When Co2B (I4/mcm) is calculated with DFT-r2SCAN, the cell volume per atom is 9 Å3/atom. In the lab, it shows a volume of 8.85 Å³/atom (diffraction).
We ran revPBE+D3 on C54 TiSi2 (Fddd) and found that its a is 4.687 Å, its b-axis length is 8.037 Å and its lattice parameter c is 8.409 Å. Experiment gives it a = 4.8, b = 8.27, c = 8.55 Å (quoted from Rosenkranz and Frommeyer, on the paper's own axes).
We ran RPBE on SrGa2S4 (Fddd) and found that its cell volume per atom is 26 Å3/atom.
When ReCl3 (R-3m) is calculated with r2SCAN, corrected for spin-orbit coupling, the ΔE_f is -0.9 eV per atom. In experiments on ReCl3 (R-3m), the formation enthalpy is -263.6 kJ/mol (hexagonal, 298 K).